Calculated properties

Experiment gives MoTe2 (phase not stated) a band gap of 1.0 eV (approximate). We ran HSE06 on MoTe2 (space group P63mc) and found that its computed band gap is 0.00 eV.

When Mn3Cr5Fe3Si5 (space group No. 160) ((0001)-plane biaxial strain: +1.5%) is calculated with PET-OMat-S (machine-learned potential), the volume is 11.7 Å³ per atom.

We ran PET-OMAD-S (machine-learned potential) on Nb5B6 (space group No. 65) (ε_biax = -2.4% in the (100) plane, all other strains zero) and found that its energy relative to the unstrained cell is 23.51 meV/atom and its mean in-plane stress, positive in tension is -15.78 GPa.

We ran WC+SOC on Pd2In3 (space group P-3m1) (+2.4% biaxial strain in the (0001) plane, other dimensions held) and found that its density of states within about 0.2 eV of the Fermi level is 0.328 states/eV per atom.

We ran PBEsol on ZrNbSi2As2 (space group No. 99) and found that its volume is 16.7 Å³ per atom.

When Rb2TeO2F4 (space group No. 87) (-1.5% [100] uniaxial strain) is calculated with r2SCAN, the reflectance at 589 nm is 4.565 %, the refractive index at 589 nm is 1.543, the extinction coefficient at 589 nm is 0.000, the refractive index at 193 nm is 1.892 and the extinction coefficient at 193 nm is 0.128.

We ran LDA on Pb2AlTaO6 (space group No. 123) (remark: doubtful) and found that its mean electron effective mass is 0.40 electron masses.

We ran PBEsol on LaYFe2CSi2 (space group No. 8) (+1.2% [010] uniaxial strain) and found that its volume is 16.0 Å³ per atom.

We ran r2SCAN+D4 on AgBC4As4 (space group No. 215) and found that its mean electron effective mass is 1.63 electron masses.

Experiment gives C28H26N4S4 (P-1) at ambient pressure a volume of 10.55 Å³/atom (133 K, diffraction). We ran HSE06+D3(BJ) on C28H26N4S4 (space group No. 2) (pressurized to 3 GPa) (remark: doubtful: the cell isn't fully relaxed) and found that its volume is 8.7 Å³ per atom.

When Ti2Ag2ZnF14 (space group No. 12) is calculated with SevenNet-l3i5 (machine-learned potential), the bulk modulus is 74 GPa.

When Sr4In4AsP3 (space group No. 6) is calculated with r2SCAN, the formation energy is -0.91 eV per atom.

When NaLiGe2Cl6 (space group No. 146) is calculated with MACE-MPA-0 (machine-learned potential), the lowest optical phonon at the zone centre (negative if imaginary) is 30.28 cm⁻¹.

When Ga5N2PSb2 (space group No. 160) (pressurized to 2.5 GPa) is calculated with r2SCAN, the change in volume is -2.991 %.

When Mo3WTe8 (space group Imm2) (-2.4% uniaxial strain along [100]) is calculated with r2SCAN+rVV10, the hole mass (harmonic mean over directions) is 0.650 m_e and the uniaxial stress, positive in tension is -3.234 GPa.

We ran LDA on Sc5Co4Sn (space group No. 123) (remark: without LO-TO splitting) and found that its highest zone-center phonon frequency is 318 cm⁻¹.